Simulation summary

eta-TiNi3 (P63/mmc) / AM05 / volume: 11.2 Å³/atom [observed: volume 11.67 Å³/atom (diffraction)]
Cs2CuNbSe4 (Fddd) / PBE / volume: 35.6 Å³/atom [observed: volume 33.39 Å³/atom (293 K, diffraction)]
NaCl-type thorium mononitride / OFR2 / volume: 16.9 Å³/atom [observed: volume 17.07 Å³/atom (diffraction)]
strontium indate (Pnma, orthorhombic) / MS2 / volume: 13.3 Å³/atom [observed: volume 13.10 Å³/atom (diffraction)]
diindium tritelluride (Imm2, orthorhombic) / PET-OMATPES (a learned potential that was trained on r2SCAN), at its own relaxed structure and not DFT's / volume: 37.1 Å³/atom [observed: In2Te3 (F-43m): volume 35.18 Å³/atom (diffraction)]
potassium titanyl arsenate (Pna2₁, orthorhombic) / LDA / volume: 14.0 Å³/atom [observed: volume 14.57 Å³/atom (diffraction)]
langasite-type catangasite / rVV10 / volume: 12.7 Å³/atom [observed: volume 12.34 Å³/atom (293 K, diffraction)]
molybdenum tribromide (Pmmn, orthorhombic) / PBE0 / volume: 37.5 Å³/atom [observed: volume 28.53 Å³/atom (diffraction)]